Simulation summary

According to HISS+SOC, In₃Li in Pm3̄m (using the In₃Ga cell parameters) has a calculated band gap of 0.0 eV.
At the PET-OMAD-S (machine-learned potential) level, Ag5In in P-62m shows a formation energy of 0.0 eV per atom.
According to rVV10, S₅SeSn₃ in R3 ([112̄0] axis strained uniaxially by -2.25%) has an energy relative to the unstrained cell of 3.831 meV/atom and a uniaxial stress, positive in tension of -2.268 GPa.
According to Stillinger-Weber (force field), Hg₂S₅SeZn₄ in R3m has a lowest optical phonon at the zone centre (negative if imaginary) of 32.19 cm⁻¹.
At the DFT-PBEsol level, TlMnF6 in R-3 (on the lattice of TlCoF6) shows a density of states within about 0.2 eV of the Fermi level of 0.250 states/eV per atom, a spin polarisation near the Fermi level of 15.73 % and a largest spin moment on one atom of 2.320 μB.
At the DFT (r2SCAN) level, CdP₂Rb₂Zn in P6̄m2 shows a mean lattice thermal conductivity at 300 K of 1.390 W/(m K), a lattice thermal conductivity across the c axis at 300 K of 1.755 W/(m K), a lattice thermal conductivity along the c axis at 300 K of 0.660 W/(m K) and a mean lattice thermal conductivity at 300 K with a single isotope of each element of 1.400 W/(m K).
According to PET-MAD-S 1.6 (machine-learned potential), C₃N₃Ti₅V in P3m1 has a shear modulus (Hill average) of 175.4 GPa, a Young's modulus (Hill average) of 432.4 GPa, an elastic constant C11 of 493.5 GPa, an elastic constant C12 of 153.1 GPa, an elastic constant C13 of 164.5 GPa and an elastic constant C33 of 473.6 GPa.
At the MACE-MPA-0 (machine-learned potential) level, SrRuO3 in I4/mcm (+2% uniaxial strain along [001]) shows a volume of 13 Å³ per atom. Experiment gives unstrained SrRuO3 (Pnma) a volume of 12.08 Å³/atom (diffraction).